DFT results

RbNbO8P2 (P2_1/c)
functional: HSE06
calculated band gap: 5.13 eV

scheelite-type ZnCaF4
functional: r²SCAN, harmonic
top of the phonon spectrum by r2SCAN: 523 cm⁻¹
lowest phonon among the waves that double the cell (negative if imaginary) by r2SCAN: 32 cm⁻¹
ratio of the lowest phonon gap's upper edge to its lower (1 if there is no gap) by r2SCAN: 1.02
root-mean-square displacement of F along one axis at 0 K by r2SCAN: 0.0671 Å
mean frequency of F's phonons by r2SCAN: 279.6 cm⁻¹
mean force constant of F by r2SCAN: 107 N/m

Zn3CaSr (Cmcm)
functional: phonons alone in r²SCAN, at 300 K
mean free path of electrons at 300 K in r2SCAN: 5.7 nm

Er6YS8 (Fm-3m)
functional: r²SCAN
phonon-limited resistivity at 300 K along the best direction in r2SCAN: 28.96 μΩ cm

MnRb3F7 (P4/mbm)
functional: HSE06 with independent particles, at long wavelengths
long-wave birefringence by independent particles on HSE06's bands: 0.006
long-wave refractive index by independent particles on HSE06's bands: 1.50

Ho4AsS3 (Pm-3m)
functional: r²SCAN
remark: 4f moments left out
net magnetic moment: 0.00 μB/atom

MgHgCd2S4 (Pmn21)
functional: r²SCAN+rVV10
shear modulus: 16 GPa
Young's modulus: 45 GPa

molybdenum diphosphide (MoP2) (Cmc2_1)
functional: r²SCAN
phonon-limited resistivity at 300 K: 39.9 μΩ cm
experiment: resistivity = 25.78 μΩ cm (orthorhombic Cmc21, single crystal, 300 K, four-probe resistivity)

Zn4RbP3 (P4/mmm)
functional: r²SCAN+rVV10
density: 4.52 g/cm³
energy above competing phases: -13 meV/atom
cohesive energy: 2.67 eV/atom

L21 GaMnCo2
functional: r²SCAN, from the optical spectrum
plasma energy of the free electrons: 3.27 eV

In2MgSr (Pnma)
functional: Meep, on r²SCAN+rVV10
contrast of the mask's dense lines: 94.5 %
mask's difference in best focus between two pitches: 19.1 nm

CuV2P3O12 (C2)
functional: r²SCAN+U
strength of the strongest infrared line: 4783 km/mol per formula unit
strength per volume of all the infrared lines: 156.05 km/mol per Å³
share of the strongest infrared line in the strength of all: 14 %
highest vibration at Γ, without the longitudinal shift: 1167 cm⁻¹

Ta2Ca4O9 (P-3c1)
functional: r²SCAN
highest vibration at Γ, without the longitudinal shift: 776 cm⁻¹
scattering efficiency of the strongest Raman line between 120 and 400 cm⁻¹: 44.2 10⁻⁹ per cm and steradian
share of the strongest Raman line between 120 and 400 cm⁻¹ in the spectrum's area: 13 %
scattering efficiency of all the Raman lines between 120 and 400 cm⁻¹, longitudinal ones aside: 185.5 10⁻⁹ per cm and steradian

AlIn3Sb4 (P-43m), (1 0 0)-oriented surface
functional: r²SCAN
surface energy: 0.61 J/m2

GeSi7 (P-43m)
functional: r²SCAN+rVV10
calculated band gap: 0.54 eV

CuIn3P2S2 (Fmm2), temperature: 300
functional: r²SCAN
lattice thermal conductivity along c at 300 K by the Boltzmann equation in r2SCAN: 8.81 W/(m K)

BeMgSi2P4 (I-4)
functional: r²SCAN
lattice thermal conductivity along a at 300 K by the Boltzmann equation in r2SCAN: 35.93 W/(m K)
lattice thermal conductivity along b at 300 K by the Boltzmann equation in r2SCAN: 35.93 W/(m K)
lattice thermal conductivity along c at 300 K by the Boltzmann equation in r2SCAN: 37.16 W/(m K)
free path beyond which half of the heat is carried at 300 K by the Boltzmann equation in r2SCAN: 207.0 nm
mean lattice thermal conductivity with one isotope of each element at 300 K by the Boltzmann equation in r2SCAN: 37.34 W/(m K)
share of the heat-carrying phonons' scattering that is by four-phonon collisions at 300 K by the Boltzmann equation in r2SCAN: 5.9 %

ilmenite-type zinc metagermanate, (0001)-oriented surface
functional: r²SCAN
surface energy: 0.62 J/m2

In4SbS8 (F-43m)
functional: G₀W₀@r²SCAN
narrowing of the bands at the Fermi level by G0W0 from r2SCAN: -21 %
occupied bandwidth by G0W0 from r2SCAN: 5.06 eV
quasiparticle weight Z at the Fermi level by G0W0 from r2SCAN: 0.647

AgMnP2O8 (P2_1/c), temperature: 300
functional: r²SCAN+U
share of the heat-carrying phonons' scattering that is by four-phonon collisions at 300 K by the Boltzmann equation in r2SCAN+U: 10.0 %
free path beyond which half of the heat is carried at 300 K by the Boltzmann equation in r2SCAN+U: 24.7 nm

PZT 60/40 (Pb5Zr3Ti2O15) (Cm)
functional: r²SCANh
formation energy: -2.64 eV/atom

Al3AgSb2Te2 (P-4m2)
functional: a fit to the RPA's screening (on r²SCAN's bands)
inverse range of the screening: 1.14 Å⁻¹

Cd2Na (P6/mmm)
functional: r²SCAN+rVV10
shear modulus: 18 GPa
Young's modulus: 45 GPa

wurtzite CdTe (P63mc)
functional: r²SCAN+rVV10
volume: 34.7 Å³/atom
experiment: CdTe (F-43m): volume = 34.01 Å³/atom (diffraction)